When the (11-20) surface of ZnGaPS (space group R3m) is calculated with r²SCAN+D3, the ionisation energy I at the semilocal level is 5.75 eV and the depth of the conduction band minimum below the vacuum level in semilocal DFT is 3.47 eV.
When a neutral sulfur monovacancy in wurtzite-stannite CdCu2GeS4 is calculated with r²SCAN+rVV10, the vacancy-induced change in total magnetic moment is 0.00 μ_B.
We ran r2SCAN on Sr2CaP2O8 (space group R-3m) and found that its net magnetic moment μ is 0.0 Bohr magnetons per atom.
We ran the study of a defect (r²SCAN, against HSE06's band edges) on a lithium interstitial defect in potassium zinc oxide K2Zn2O3 (space group P2_1/c) and found that its ΔEf of the defect at midgap under optimal growth conditions for its formation is 0.63 eV and its ΔEf of the interstitial (EF at mid-gap, μ of the pure element) is -0.84 eV.
We ran HSE06 on the scandium osmium phosphide ScOsP (space group P-62m) and found that its calculated VBM–CBM gap is 0.0 eV.
We ran r²SCAN+rVV10 on a (201) slab of tin selenide SnSe2 (space group I4/mcm) and found that its work function is 5.1 eV. Experiment gives SnSe2 (1T (CdI2-type), P-3m1) a work function of 5.35 eV (film, (001) face, UPS).
When the magnesium hafnium oxide MgHfO3 (space group R3c) is calculated with r2SCAN, the average volume per atom is 11 Å³/atom.
When intermetallic LaRh3Ga2 (space group P6/mmm) is calculated with r2SCAN, the volumetric mass density is 9.29 g/cm³, the energy above the convex hull of competing phases is -70 meV/atom, the cohesive energy of the solid is 5.19 eV per atom and the density of states at the Fermi level is 0.53 per eV per atom.
We ran r²SCAN+rVV10 on BaSrZnP2 (space group Cmc21) and found that its E_f is -1.1 eV per atom.
We ran r2SCAN on the potassium lutetium magnesium selenide KLuMgSe3 (space group Cmcm) and found that its average volume per atom is 28 Å³/atom.
We ran RPBE on a (0001) slab of zirconium oxide Zr3O (space group R-3c) (slab: large) and found that its energy of hydrogen adsorption with the revised Perdew–Burke–Ernzerhof (RPBE) functional is -1.05 eV.
When Mg2Te3O8 (space group C2/c) is calculated with HSE06, the calculated minimum direct energy gap is 4.86 eV and the calculated SOC-corrected band gap is 4.76 eV.
We ran r²SCAN+rVV10 on Sn2Ge4Te7 (0001) (space group R-3m) and found that its surface formation energy is 0.2 J/m^2.
We ran the study of a defect (r²SCAN+rVV10, against HSE06's band edges) on interstitial H in ZnInAsSe (space group R3m) and found that its ΔEf of the defect at midgap under optimal growth conditions for its formation is 1.84 eV.
When Sn7Be8TiAs12P4 (210) (space group P1) is calculated with r2SCAN, the surface formation energy is 0.9 J/m^2.
When Y5Ga3 (space group P63/mcm) is calculated with r2SCAN, the area fraction of {0001} facets in the Wulff shape is 1.6 %.
When intermetallic CaCu2Ga3 (space group P6/mmm) is calculated with r2SCAN, the modulus of rigidity (G) is 57 GPa and the Young's modulus is 140 GPa.
When a (021) slab of copper nickel oxide Cu3NiO6 (space group Cmmm) is calculated with r2SCAN, the DFT-r2SCAN adsorption energy of atomic hydrogen is -2.19 eV.
When TiVC2 (space group C2/m) (no spin) is calculated with r2SCAN, the E_f is -0.8 eV per atom.
When the cobalt gallium boride Co20Ga3B6 (space group Fm-3m) is calculated with r2SCAN, the volumetric mass density is 8.54 g/cm³, the energy above the convex hull of competing phases is 36 meV/atom, the cohesive energy of the solid is 4.96 eV per atom and the density of states at the Fermi level is 0.97 per eV per atom.
When intermetallic Fe3Ni13 (space group P4/mmm) is calculated with r2SCAN, the modulus of rigidity (G) is 105 GPa and the Young's modulus is 271 GPa.
When intermetallic Tc3Pd (space group P6_3/mmc) is calculated with r2SCAN, the average volume per atom is 14 Å³/atom.
When a (11-21) slab of titanium germanide Ti2Ge (space group P-62m) is calculated with r2SCAN (remark: on the second side of (11−21), nearest to Ti), the DFT-r2SCAN reaction barrier for H2O dissociation from the adsorbed molecular precursor is 0.21 eV, the E_ads(dissociated H2O, adjacent fragments, r2SCAN) is -3.72 eV and the r²SCAN transition state energy for dissociative chemisorption of H2O is -1.017 eV.
We ran r2SCAN on the (310) surface of La2MgSi2 (space group P4/mbm) and found that its work function is 3.2 eV.
We ran r2SCAN on interstitial He in Zr3C2 (space group R-3m) and found that its binding energy for single-He insertion is -1.60 eV, its V(host + one He atom) − V(host) is 3.2 Å^3 and its change in total magnetic moment of the cell on adding one He atom is 1.99 μ_B.
We ran r2SCAN on intermetallic Au5Sn2 (space group C2/c) (pH: 0) and found that its electrode potential for OH adsorption calculated with r2SCAN is 0.02 V and its electrosorption valency γ(OH) computed with the r2SCAN functional is -0.90.
When ordered Mg0.5Cd0.5Se (space group I-42d) is calculated with r²SCAN+rVV10, the E_f is -1.1 eV per atom.
When a (100) slab of calcium zirconium oxide Ca4Zr3O10 (space group Pbca) is calculated with r2SCAN, the surface formation energy is 1.2 J/m^2.
When orthorhombic VCaO3 (120) (space group Pnma) is calculated with PBEsol, the surface formation energy is 1.1 J/m^2.
We ran r²SCAN+rVV10 on LiGaO2 (space group Pna21) and found that its E_f is -2.2 eV per atom.
When the niobium aluminum boride NbAlB4 (space group P6/mmm) is calculated with r²SCAN+rVV10, the E_f is -0.4 eV per atom.
When a neutral nickel monovacancy in bismuth nickel vanadium oxide BiNiVO5 (space group P-1) (at the Ni-rich extreme) is calculated with r²SCAN+U, the formation energy is 5.1 eV.